In the lab, unstrained MnPtSn (F-43m) shows a volume of 20.48 Å³/atom (diffraction). SevenNet-0 (machine-learned potential) predicts that half-Heusler MnPtSn in F-43m (+1% biaxial strain in the (111) plane) has a volume of 20.2 A^3/atom.
r²SCAN gives MgCd2S3 in P63mc (at 4.5 GPa) a volume of 23.0 A^3/atom.